At the r²SCAN+D3(BJ) level, orthorhombic H<sub>2</sub>HgNCl in Pmma (+1% uniaxial deformation along [010]) shows a volume of 15.0 Å^3/atom.
According to hybrid DFT (HSE06), tetragonal ScAgCr<sub>2</sub>O<sub>8</sub> in I-4m2 (at a pressure of 5 GPa) has a volume of 11.9 Å^3/atom.
According to DFT-PBEsol, trigonal MgHgZnS<sub>3</sub> in P3m1 has a volume of 22.3 Å^3/atom.
At the DFT (LDA) level, beta-gallium(II) sulfide shows a volume of 20.5 Å^3/atom. Measurements on it find a volume of 21.57 Å³/atom (diffraction).
According to DFT (r2SCAN), rhombohedral ordered InAs<sub>0.4</sub>Sb<sub>0.6</sub> in R3m (under biaxial strain of +1.5% in the (11-20) plane) has a volume of 33.1 Å^3/atom.
At the rigid-ion Morse (force field) level, GeTiO4 in C2221 (remark: doubtful) shows a volume of 22.0 Å^3/atom.
At the GFN1-xTB (tight binding) level, orthorhombic ordered Si<sub>0.5</sub>Ge<sub>0.5</sub> in Fmmm shows a volume of 24.2 Å^3/atom.
According to MS-PBEl, tetragonal Ta<sub>5</sub>W in P4/mmm has a volume of 17.4 Å^3/atom.